Simulation summary

DFT-HSE06 predicts that tetragonal BePb₄S₄Te (I4/m, tetragonal) (remark: doubtful: it includes the strain energy of another functional's geometry) has a formation enthalpy of -0.41 eV atom⁻¹.
r2SCAN+rVV10 predicts that rhombohedral AsB₃N₂ (R32, rhombohedral) (-2.25% (0001) biaxial strain) has an a of 4.316 Å, a length of lattice vector c of 28.60 Å, a theoretical density of 2.924 g/cm^3, a mean nearest-neighbor separation of 1.530 Å, a minimum first-shell coordination distance d_min of N of 1.423 Å and a maximum first-shell bond length around nitrogen of 1.439 Å.
DFT-PBEsol predicts that rhombohedral Cd₃Se₃TeZn (R3m, rhombohedral) has a K_0 of 52 GPa.
PET-OMat-S (machine-learned potential) predicts that monoclinic CsI₆Ta (C2/m, monoclinic) has a volume per atom of 52.9 Å^3/atom.
DFT-r2SCAN gives Mg2GeO4 (C2/m) an effective mass of electrons of 0.35 mₑ.
EV93 predicts that YGaH4F2 (I4/mmm) (remark: doubtful) has a hole eff. mass (directional harmonic avg.) of 0.577 mₑ.
DFT-r2SCAN predicts that tetragonal AlAs₃Ni₁₂ (P4/mmm, tetragonal) has a volume per atom of 11.1 Å^3/atom.
DFT-PBEsol predicts that hexagonal CGaHfMn (P6̄m2, hexagonal) (non-spin-polarized) has an electronic DOS in a window of about ±0.2 eV centered on the Fermi energy of 0.910 states/eV per atom and a ΔE vs. FM start of 86.81 meV per Mn atom.
DFT-PBEsol gives orthorhombic Ag₃KS₂Se₂Zr (Cmm2, orthorhombic) (+3% (001) biaxial strain) a hole eff. mass (directional harmonic avg.) of 0.812 mₑ, a strain energy E_s of 9.206 meV per atom and an average in-plane stress (σ_xx + σ_yy)/2 (tensile > 0) of 1.864 GPa.
DFT (LDA) predicts that CoZr4N5 (I4/m) (spins ferromagnetic) has a calculated E_gap of 0.00 eV.
DFT-PBEsol predicts that monoclinic Co₂Cu₂Ru₃ (C2/m, monoclinic) (at the lattice parameters of Ru₃Rh₂Co₂) has a net spin moment of 0.41 μB per atom.
DFT-PBEsol predicts that orthorhombic AgAl₆NiRu₂ (Amm2, orthorhombic) has an electronic DOS in a window of about ±0.2 eV centered on the Fermi energy of 0.148 states/eV per atom.
In the lab, ErNaO2 (C2/c) shows a volume of 13.46 Å³/atom (diffraction). DFT-PBEsol gives tetragonal ErNaO₂ (I4₁/amd, tetragonal) a volume per atom of 13.1 Å^3/atom.
DFT-r2SCAN predicts that Ta2MnAu9 (P4/mmm) (remark: doubtful) has a formation enthalpy of 0.13 eV atom⁻¹.
In experiments on CoGa3 (P42/mnm), the volume is 15.33 Å³/atom (diffraction). SOGGA gives CoGa3 (P42/mnm) a volume per atom of 14.9 Å^3/atom.
LAK predicts that cubic IrTi₇ (Fm3̄m, cubic) (remark: doubtful: it includes the strain energy of another functional's geometry) has a formation enthalpy of -0.10 eV atom⁻¹.
DFT-r2SCAN gives NaRuBiSbO6 (R3) (+2.4% biaxial strain in the (0001) plane) a volume per atom of 13.4 Å^3/atom.
DFT-HSE06 predicts that Rb2LiAsF6 (Fm-3m) (-1.2% uniaxial strain along [001]) (remark: doubtful) has a hole eff. mass (directional harmonic avg.) of 2.445 mₑ.
OFR2 gives trigonal KNb₃O₉Rb₂ (P3m1, trigonal) (at 12 GPa) a calculated E_gap of 1.99 eV.
SevenNet-l3i5 (machine-learned potential) predicts that orthorhombic Al₃Ca₄Rh (Pmm2, orthorhombic) has a K_0 of 38 GPa.
DFT-HSE06 gives orthorhombic Pb₄Sc₂Y (Immm, orthorhombic) a volume per atom of 27.7 Å^3/atom.
DFT-r2SCAN gives rhombohedral MgPb₃Se₅Sn (R3̄m, rhombohedral) (ordered R3̄m structure with 0% unlike-atom pairs) a volume per atom of 27.2 Å^3/atom.
DFT-r2SCAN predicts that RbTiBr3 (P63/mmc) (-2.4% biaxial strain in the (11-20) plane) (remark: doubtful: the k-mesh, or the interpolation on it, may be too coarse) has a net spin moment of 0.28 μB per atom.
DFT-PBEsol predicts that wadsleyite (Mg₂O₄Si) (Imma, orthorhombic) (at 10 GPa) has a median energy of optical transitions of 12.54 eV.